Calculated properties

Calculations on triclinic Cu₅BO₃Se (space group P1) with r2SCAN+rVV10 yield a magnetic moment per atom of 0.0 μB per atom.

With MS2, we obtain for ZrPt3 (space group R-3m) a mass per unit volume of 17.60 g/cm^3 and a D(E_F) of 0.13 per eV per atom.

Calculations on HfFe3As4 (space group Pm) (double counting: fixed, bands: r2scan, kelvin: 600) with r2SCAN+DMFT at 600 K with a fixed double counting yield a magnetic-ion contribution to the states at the poorer edge of the DMFT gap (0 if there is no gap or a wide band sets it) of 0.00 %.

Calculations on triclinic Ga₃P₄ (space group P-1) with r2SCAN+rVV10 yield a mass per unit volume of 4.00 g/cm^3, an energy above the lowest-energy combination of other phases of 47 meV atom⁻¹, an energy of cohesion of 3.72 eV/atom and a D(E_F) of 0.07 per eV per atom.

Calculations on monoclinic FeTcO₃ (space group Cc) with r2SCAN+U yield a shear modulus G of 75 GPa and a Young modulus of 202 GPa.

Calculations on LiAgAl2Te4 (space group I-4) with r2SCAN+rVV10 yield a ΔE_f of -0.6 eV/atom.

With r2SCAN+DMFT at 600 K with a fixed double counting, paramagnetic, we obtain for hexagonal Hf₆Nb₂Mn₁₁ (space group P-6m2) (double counting: fixed, bands: r2scan, kelvin: 600) a charge gap of the paramagnetic DMFT solution of 0.0 eV and a highest DMFT-calculated instantaneous local moment along the quantization axis of 2.29 μB.

Calculations on rhombohedral Ag₂CrV₃S₈ (space group R3m) with r2SCAN+rVV10 yield a mass per unit volume of 4.37 g/cm^3, an energy of cohesion of 4.41 eV/atom and a D(E_F) of 0.517 per eV per atom.

With r2SCAN+U, we obtain for tetragonal LiCuMnSnO₄ (space group I-4) an incompressibility of 89 GPa.

With DFT (r2SCAN), we obtain for a cubic Ca₂SiO₄(110) slab (space group Fd-3m) a surface energy per unit area of 0.4 J/m^2.

Calculations on monoclinic Mg₅SiP₂ (space group C2) with r2SCAN+rVV10 yield a magnetic moment per atom of 0.0 μB per atom.

With DFT (r2SCAN), we obtain for hexagonal Cr₃GeTe₃ (space group P6₃/m) a ΔE_f of -0.3 eV/atom.

With hybrid DFT (HSE06), we obtain for monoclinic CuMg₄V₂O₁₀ (space group C2) a maximum atomic magnetic moment μ_max of 0.68 μB, a magnetization of 0.00 T and an energy change from FM to the most stable non-FM ordering of -71 meV per magnetic atom.

With DFT (r2SCAN), we obtain for orthorhombic Mn₅Ge₃ (space group Pbam) a maximum atomic magnetic moment μ_max of 3.72 μB, a magnetization of 0.00 T, a magnitude of the spin polarization at the Fermi level of 0.00 % and an energy change from FM to the most stable non-FM ordering of -6.8 meV per magnetic atom. Measurements on Mn5Ge3 (P63/mcm) find a saturation magnetisation of 1.24 T. Measurements on Mn5Ge3 (hexagonal Mn5Si3-type (D8_8), P63/mcm) find an ordered moment of 2.35 μB (powder, for Mn, 50 K, vibrating sample magnetometry).

With r2SCAN+rVV10, we obtain for 3C-SiC (space group F-43m) a mass per unit volume of 3.23 g/cm^3, an energy above the lowest-energy combination of other phases of -324 meV atom⁻¹ and an energy of cohesion of 6.59 eV/atom. When SiC (F-43m) is measured, the density is 3.21 g/cm³ (β, cubic, theoretical) and the cohesive energy is 1185 kJ/mol (zinc blende).

Calculations on trigonal Li₃CaAgSeI₄ (space group P3m1) with hybrid DFT (HSE06) yield a calculated E_g of 3.6 eV.

Calculations on cubic CaY₂O₄ (space group Fd-3m) with DFT (r2SCAN) yield an average volume per atom of 16 Å3/atom.

Calculations on tetragonal Rb₂MgBr₄ (space group I4/mmm) with hybrid DFT (HSE06) yield a calculated E_g of 5.0 eV.

With r2SCAN+rVV10, we obtain for orthorhombic ZrF₄ (space group Cmcm) (spin polarisation off) a ΔE_f of -4.0 eV/atom. Measurements on ZrF4 (monoclinic, C2/c) find a formation enthalpy of -1911.3 kJ/mol (298 K).

Calculations on hexagonal Li₅NiN₂ (space group P6/mmm) with DFT (r2SCAN) yield a ΔE_f of -0.4 eV/atom.

With r2SCAN+rVV10, we obtain for monoclinic CsSb (space group P2₁/c) a shear modulus G of 5 GPa and a Young modulus of 12 GPa.

Calculations on CoNi5Ga3GeAs2 (space group Pmn21) with DFT (r2SCAN) yield an incompressibility of 145 GPa.

Calculations on antiperovskite Co₃ZnC with DFT (r2SCAN) yield a shear modulus G of 109 GPa and a Young modulus of 279 GPa.

With DFT (r2SCAN), we obtain for K2CuFe2(SH)S3 (space group Aem2) a ΔE_f of -0.7 eV/atom.

With DFT (r2SCAN), we obtain for orthorhombic WFeB (space group Pnma) an incompressibility of 286 GPa.

Calculations on orthorhombic Mn₆ZnGeN₂ (space group Pmmn) with DFT (r2SCAN) yield a FM stabilisation energy with both spin configurations on a common structure of -147.1 meV per magnetic atom, a shift in FM stabilisation energy relative to antiparallel order for each 1% of volume expansion of -6.01 meV per magnetic atom and a local moment size ratio m_FM/m_AFM of 0.95.

Calculations on monoclinic SrCoSb₂S₅ (space group P2₁/c) with DFT (r2SCAN) yield an energy above the lowest-energy combination of other phases of 45 meV atom⁻¹ and an energy of cohesion of 3.75 eV/atom.

Calculations on Bi2CrSbS6 (space group P21/m) with r2SCAN+rVV10 (remark: the magnetic order is undecided) yield a maximum atomic magnetic moment μ_max of 2.78 μB, a magnetization of 0.16 T and an energy change from FM to the most stable non-FM ordering of 0.0 meV per magnetic atom.

With DFT (r2SCAN), we obtain for a hexagonal MoRu₃(10-10) slab (space group P6₃/mmc) a surface energy per unit area of 2.7 J/m^2.

Calculations on rhombohedral Ni₂FeSbO₆ (space group R3) with r2SCAN+U yield an average volume per atom of 11 Å3/atom.

Calculations on YMo2N5 (space group P4212) with DFT (r2SCAN) yield a magnetic moment per atom of 0.0 μB per atom.

Calculations on triclinic Ca₃MgFe₄(CO₃)₁₀ (space group P1) with r2SCAN+U yield an incompressibility of 48 GPa.